First-principles data

Task: estimate the r2SCAN+rVV10 result for Ti3Ba4O10 (I4/mmm).
Answer: theoretical band gap E_g 2.17 eV

Q: What does r²SCAN give for the (100) surface of Sr5Sb2O2 (Ima2)?
A: The surface energy is 0.53 J m-2.

Task: estimate the r2SCAN+rVV10 result for 2H-NbSe2 (P63/mmc).
Answer: volume per atom 22.6 A^3/atom
In the lab, it shows a volume of 21.44 Å³/atom (diffraction).

Task: estimate the r²SCAN result for ordered PtSe0.25S0.75 (P-4m2).
Answer: volume per atom 19.4 A^3/atom

Q: What does r²SCAN give for ZnTi3 (Pm-3m)?
A: The magnetic moment is 0.00 μ_B/atom.

Q: What does r2SCAN+U give for WMn3O6 (R-3)?
A: The volume per atom is 11.9 A^3/atom.
Experiment gives it a volume of 11.96 Å³/atom (diffraction).

Q: What does r²SCAN give for Zr2ZnAs (P21/m)?
A: The shear modulus is 77 GPa and the Young's modulus is 193 GPa.

Q: What does r²SCAN give for MAX-phase niobium gallium carbide?
A: The magnetic moment is 0.00 μ_B/atom.

Q: What does r²SCAN give for ordered ZnTe0.5S0.5 (0 1 0) (Cm)?
A: The ionization energy is 5.77 eV.

Q: What does r²SCAN give for tulameenite (CuPt2Fe)?
A: The crystallographic density D_x is 15.46 g/cm3, the ΔE vs. competing phases is 21 meV per atom, the cohesive energy is 5.29 eV per atom and the total density of states (TDOS) at E_F is 0.29 per eV per atom.
In the lab, CuPt2Fe (P4/mmm) shows a density of 15.62 g/cm³ (tulameenite, calculated from X-ray cell).

Q: What does r2SCANh give for CuCr2O4 (I41/amd)?
A: The maximum atomic magnetic moment μ_max is 2.40 Bohr magnetons, the magnetisation μ_0M is 0.00 T and the min(E_non-FM) − E_FM is -5 meV per magnetic atom.
In experiments on it, the ordered moment is 2.61 μB (for Cr, the total of its ferrimagnetic and antiferromagnetic components, at 2 K, by neutron diffraction, on a powder) and the saturation moment per atom is 0.071 μB (tetragonally distorted normal spinel).

Task: estimate the a photovoltaic cell's simulation (drift-diffusion, with HSE06's gap and AMSET on r2SCAN's bands) result for chalcopyrite magnesium silicon arsenide (I-42d).
Answer: PCE under the lamp 3.69 %, fill factor under lamp illumination 72 %, short-circuit current per unit incident power under lamp illumination 73 mA/W and open-circuit voltage under lamp illumination 0.71 V

Task: estimate the DFT (HSE06) result for FeTiO3 (iron(II) titanate) (Cc).
Answer: bandgap of the HSE06 calculation used as input to G0W0 2.27 eV

Q: What does r²SCAN give for Cd8AgMg2 (P4/mmm)?
A: The volume per atom is 21.6 A^3/atom.

Q: What does r²SCAN give for GaVO4 (gallium vanadate) (P-1)?
A: The theoretical band gap E_g is 2.28 eV.

Task: estimate the r²SCAN result for Fe3Ir13 (Im-3m).
Answer: crystallographic density D_x 19.89 g/cm3, ΔE vs. competing phases 20 meV per atom, cohesive energy 6.73 eV per atom and total density of states (TDOS) at E_F 0.80 per eV per atom